Simulation summary

r2SCAN+rVV10 predicts that TlNpS2Cl [P21/m] has a volume of 28.9 Å³ per atom.
r2SCAN+rVV10 predicts that Na(NH3)2NH2 [C2221] has a volume of 7.8 Å³ per atom.
DFT (r2SCAN) gives K3Bi3SnO8 [R-3m] a volume of 17.8 Å³ per atom.
DFT (r2SCAN) predicts that YZr₂Zn₂ [Cmcm, No. 63] has a volume of 20.9 Å³ per atom.
DFT (r2SCAN) gives YScSb [P4/nmm] a volume of 25.7 Å³ per atom.
DFT (r2SCAN) gives Sr4Ir2Ga3 [C2/m] a volume of 26.7 Å³ per atom.
r2SCAN+rVV10 predicts that LiTlPaTe₃ [P2₁/m, No. 11] has a volume of 33.8 Å³ per atom.
r2SCAN+rVV10 predicts that C10H16O3 [P21] has a volume of 8.3 Å³ per atom.
r2SCAN+rVV10 predicts that PdTe₂ [C2/m, No. 12] has a volume of 25.1 Å³ per atom. In the lab, PdTe2 (P-3m1) shows a volume of 23.90 Å³/atom (113 K, diffraction).
DFT (r2SCAN) gives LaPaN₂Se [I4mm, No. 107] a volume of 19.6 Å³ per atom.
DFT (r2SCAN) gives SrIn2Sn2 [P-3m1] a volume of 31.7 Å³ per atom.
DFT (r2SCAN) predicts that Cd₄Te₃O₁₁(TeO₃) [P1̄, No. 2] has a volume of 13.6 Å³ per atom. When it is measured, the volume is 13.46 Å³/atom (diffraction).